crystal  symmetry  case  functional  remark  result  expt.
Rb2NaTiOF5  I4mm  -  GGA-PBEsol  -  elastic constant C44 26.09 GPa; highest zone-centre vibration of the computed cell 862.1 cm⁻¹; Poisson's ratio (Hill average) 0.255; longitudinal speed of sound in a polycrystal 4.453 km/s; transverse speed of sound in a polycrystal 2.554 km/s; elastic Debye temperature 341.2 K  -
MgCuPdZn  F-43m  -  r²SCAN-L  -  volume 14.5 Å³/atom  -
ZnSe  R3m  -  PET-MAD-S 1.6 (machine-learned potential)  -  volume 22.8 Å³/atom  ZnSe (F-43m): volume = 22.76 Å³/atom (diffraction)
MgHg2Se2Te  Imm2  -  TM  -  theoretical band gap 0.27 eV  -
GaMnGe  P4/nmm  ε_biax = -3.6% in the (100) plane  HSE  doubtful  volume 16.4 Å³/atom  -
In2Ga2S3Se  R3m  +1% biaxial strain in the (0001) plane  r²SCAN+D3(BJ)  -  lattice constant a 3.812 Å; lattice constant c 47.84 Å; density 4.504 g/cm³; mean distance to the nearest neighbour 2.465 Å; shortest distance from In to its first shell of neighbours 2.506 Å; longest distance from In to its first shell of neighbours 2.788 Å  -
ZnPtHf  Cmcm  -  GGA-PBEsol  -  longitudinal speed of sound in a polycrystal 4.168 km/s; transverse speed of sound in a polycrystal 2.002 km/s; elastic Debye temperature 261.9 K  -
WNi4  I4/m  +1% uniaxial strain along [100]  r²SCAN  -  lowest optical phonon at the zone centre (negative if imaginary) 178.9 cm⁻¹  -
Pt3V  Pm-3m  -  BEEF-vdW  -  magnetic moment 0.31 μB/atom  saturation moment per atom = 0.0253 μB (Cu3Au type, atomically ordered)
BaPdAgSnGe  Imm2  -  HSEsol  -  theoretical band gap 0.00 eV  -
Ru3HfN4  Pm-3m  -  PET-OMat-S (machine-learned potential)  -  shear modulus (Hill average) 31.17 GPa; Young's modulus (Hill average) 90.17 GPa; elastic constant C11 450.5 GPa; elastic constant C12 194.7 GPa; elastic constant C44 5.03 GPa; Poisson's ratio (Hill average) 0.446  -
In3Hg6Nb2Ta  Cmmm  -  HSE  -  density of states within about 0.4 eV of the Fermi level 0.442 states/eV per atom  -
VBa2SbO6  Fm-3m  -  SCAN  -  spin polarisation near the Fermi level 100 %; largest spin moment on one atom 1.876 μB  -
Al3InN2As2  P3m1  applied [1-100]–[11-20] shear of +2.4%  HSE  -  theoretical band gap 0.00 eV  -
Sn2CAs4  Aea2  -  GGA-PBEsol  -  lowest optical phonon at the zone centre (negative if imaginary) 30.95 cm⁻¹  -
sphalerite-type CdSe  -  ε_biax = -3% in the (110) plane  HSE  -  lowest optical phonon at the zone centre (negative if imaginary) 168.7 cm⁻¹  -
PbSr3O4  I4mm  -  RPA@r²SCAN  -  formation energy -2.36 eV/atom  -
La2Si2Te  R-3m  -  PET-OMat-S (machine-learned potential)  -  formation energy -1.09 eV/atom  -
Pb3SSe2  C2/c  -  r²SCAN  -  lattice constant a 7.481 Å; lattice constant b 12.97 Å; lattice constant c 7.484 Å; density 7.872 g/cm³; mean distance to the nearest neighbour 3.018 Å; β of the conventional cell 109.5 °  -
InLiO2  R-3m  -  PBEsol+D3  -  volume 10.8 Å³/atom  -
Ir6WNb  P-6m2  -  DFT-LDA  -  volume 14.3 Å³/atom  -
Ga2AgLa  R-3m  -  r²SCAN+SOC  -  density of states within about 0.2 eV of the Fermi level 0.412 states/eV per atom; mean Fermi velocity 6.057 10⁵ m/s  -
Al4Pt2RhMo  P4mm  -  SOGGA11  -  formation energy -0.76 eV/atom  -
La4CuZn  P4/mmm  -  BEEF-vdW  -  volume 30.0 Å³/atom  -